Computed values

Ni4GeSi (space group P-6m2), under 5 GPa pressure by PBEsol => volume per atom 11 Å³/atom
zinc-blende indium(III) antimonide (space group F-43m), under 8 GPa pressure by PET-OMat-S+D3(BJ) (machine-learned potential) => volume per atom 31 Å³/atom [experimental value: InSb (F-43m) at ambient pressure: volume 33.98 Å³/atom (diffraction)]
SnSiC2 (space group P3m1), ordered, space group P3m1, 25% unlike pairs by PET-OMAD-S+D3(BJ) (machine-learned potential) => volume per atom 13 Å³/atom
Li4CaHgSn2 (space group R-3m) by PBE => volume per atom 21 Å³/atom